First-principles data

| crystal | space group | system | method | mean atomic volume [A^3/atom] | experiment |
|---|---|---|---|---|---|
| Zn3P2S8 | P-4n2 | - | r2SCAN | 21.5 | volume 21.31 Å³/atom (diffraction) |
| C₁₇H₁₅IN₂O | C2 | - | r2SCAN+rVV10 | 10.2 | - |
| Zn₃V₄(PO₄)₆ | P1̄ | - | r2SCAN+U | 11.0 | volume 10.95 Å³/atom (diffraction) |
| ScTi₉N₉ | P1̄ | - | r2SCAN | 10.1 | - |
| Sc₃GaTe₆ | Cmc2₁ | - | r2SCAN+rVV10 | 28.8 | - |
| Y0.25Bi0.75VO4 | I41/amd | random alloy | r2SCAN | 14.1 | - |
| LaLu0.25Rh0.75O3 | Pnma | random alloy | r2SCAN | 13.0 | - |
| gamma-tricalcium orthophosphate | - | - | r2SCAN | 11.4 | volume 11.42 Å³/atom (diffraction) |
| Ta₂V₀.₅Ni₀.₅O₆ | P4₂/mnm | randomly mixed alloy | r2SCAN+U | 11.5 | - |
| Si2.625Fe0.375N4 | P63/m | random alloy | r2SCAN | 10.7 | - |
| Ca₂PtGa | R3m | - | r2SCAN+rVV10 | 28.5 | - |
| HfMnAl | P63/mmc | random alloy | r2SCAN | 16.6 | - |
| CaCu₂O₄ | I4₁/a | - | r2SCAN | 10.9 | - |
| Ti₃TaS₈ | R3̄m | - | r2SCAN+rVV10 | 19.8 | - |
| MoO₀.₀₆₇Te₁.₉₃₃ | P6₃/mmc | randomly mixed alloy | r2SCAN+rVV10 | 25.4 | - |
| CaBiCr₂O₈ | I4̄m2 | - | r2SCAN | 13.8 | - |